Within rVV10, monoclinic ordered W0.5Mo0.5Se1.75Te0.25 (Cm, No. 8) (-0.75% isotropic strain within the (100) plane) is found to have a cell volume per atom of 21.8 A^3/atom.
trigonal ordered InTe0.25Se0.25S0.5 (P3m1, No. 156) was studied in r2SCAN+D4, where its m_e* equals 0.11 m0.
Within PBEsol, tetragonal ScGdSi4 (I-4m2, No. 119) (at the lattice parameters of GdYSi4) is found to have a net spin moment of 1.13 Bohr magnetons per atom.
Within CHGNet 0.3.0 (machine-learned potential), tetragonal AlGaCuFe (P4mm, No. 99) (at 8 GPa) is found to have a cell volume per atom of 11.9 A^3/atom.
Within SevenNet-l3i5 (machine-learned potential), orthorhombic Ti2ZrPb3O9 (Pmm2, No. 25) is found to have an enthalpy of formation of -2.35 eV atom⁻¹.
CuPt-ordered InP0.5As0.5 was studied in GFN1-xTB (tight binding), where its G_H equals 19.43 GPa, its Hill-averaged Young's modulus equals 52.62 GPa, its elastic stiffness coefficient c11 equals 90.31 GPa, its elastic stiffness coefficient c12 equals 47.66 GPa, its elastic stiffness coefficient c13 equals 42.44 GPa and its elastic stiffness coefficient c33 equals 95.71 GPa.
monoclinic Mg (C2/m, No. 12) was studied in PET-OMat-S (machine-learned potential), where its G_H equals 17.65 GPa, its Hill-averaged Young's modulus equals 44.24 GPa, its E − E(P63/mmc) equals -2.23 meV/atom, its Poisson's ratio from the Hill-averaged bulk and shear moduli equals 0.254, its longitudinal acoustic velocity (polycrystalline average) equals 5.487 km/s and its aggregate shear-wave velocity V_S equals 3.152 km/s. In the lab, Mg (P63/mmc) shows a Young's modulus of 45 GPa (soft), a Poisson's ratio of 0.29 (polycrystal, 295 K), a longitudinal speed of sound of 5.8 km/s (isotropic material) and a transverse speed of sound of 3170 m/s. In the lab, Mg (hcp, P63/mmc) shows a shear modulus of 17.3 GPa (polycrystal).
Within MACE-MPA-0 (machine-learned potential), orthorhombic Al4WTi (Amm2, No. 38) (-1% [001] uniaxial strain) is found to have a cell volume per atom of 15.2 A^3/atom.
hexagonal NbInC2 (P6_3mc, No. 186) was studied in PBE, where its mean NN distance equals 2.062 Å, its cell parameter a equals 3.563 Å and its c lattice constant equals 11.38 Å.
HfSnO4 (I41/a) (at 12 GPa) was studied in r²SCAN, where its relative change in volume ΔV/V_0 equals -5.179 %.
Within PBEsol, rhombohedral ordered AgCl0.5Br0.5 (R-3m, No. 166) is found to have a theoretical E_g^dir of 0.813 eV.
cubic InZnGe (F-43m, No. 216) was studied in PBE, where its cell volume per atom equals 23.4 A^3/atom.
CdZnTe2 (R3m) was studied in LDA, where its cell volume per atom equals 29.8 A^3/atom.
Within LDA, trigonal V2Hf3Te10 (P-3m1, No. 164) is found to have a net spin moment of 0.15 Bohr magnetons per atom.
Within LDA, rhombohedral Nb3Ti4ZrN8 (R3m, No. 160) (+1% [0001] uniaxial strain) is found to have a mean transverse normal strain of -0.318 %.
Within PET-OMAD-S (machine-learned potential), cubic perovskite SnSrO3 is found to have a K_0 of 153 GPa.
wurtzite CdS was studied in r²SCAN (remark: without LO-TO splitting), where its highest-frequency Γ mode without LO–TO splitting equals 295 cm⁻¹. Measurements on CdS (F-43m) find a highest zone-centre phonon of 246 cm⁻¹ (film, 4.1 nm, 100 K, in situ resonant Raman).
Within PBE, monoclinic HfSiC2 (Cm, No. 8) ([001]–[010] shear strain: +1.2%) is found to have a theoretical energy gap of 0.82 eV.
MoFePtNi (P4mm) was studied in LAK, where its electronic DOS in a window of about ±0.2 eV centered on the Fermi energy equals 0.668 states/eV per atom, its mean Fermi velocity ⟨v_F⟩ equals 3.845 10⁵ m/s, its spin polarisation of the electronic states near the Fermi level equals 0.25 % and its maximum spin magnetic moment on a single atom equals 3.262 μB.
Within r2SCAN+D3(BJ)-ATM+SOC, rhombohedral ordered Hg0.5Mg0.5Te (R3m, No. 160) is found to have a theoretical energy gap of 0.42 eV.
rhombohedral GeSc2Se2Te2 (R3m, No. 160) (at 2 GPa) was studied in PBE+D3(BJ), where its cell parameter a equals 3.689 Å, its c lattice constant equals 44.58 Å, its D_calc equals 5.458 g/cm³, its mean NN distance equals 2.668 Å, its shortest Ge–X distance (X in the first shell) equals 2.580 Å and its distance from germanium to the furthest atom in its first coordination sphere equals 2.825 Å.
Within LDA, rhombohedral ordered Cd0.5Hg0.5Se0.5Te0.5 (R3m, No. 160) (at 2 GPa) (remark: without LO-TO splitting) is found to have a highest-frequency Γ mode without LO–TO splitting of 180 cm⁻¹.
Within SevenNet-l3i5 (machine-learned potential), trigonal CrNbHfN3 (P3m1, No. 156) (+2% [0001] uniaxial strain) is found to have a cell volume per atom of 10.5 A^3/atom.
MgZnAs2O7 (C2) (C2 order with 33% unlike pairs) was studied in PBEsol, where its cell parameter a equals 10.39 Å, its unit cell dimension b equals 8.625 Å, its c lattice constant equals 6.389 Å and its β (conventional cell) equals 115.0 degrees.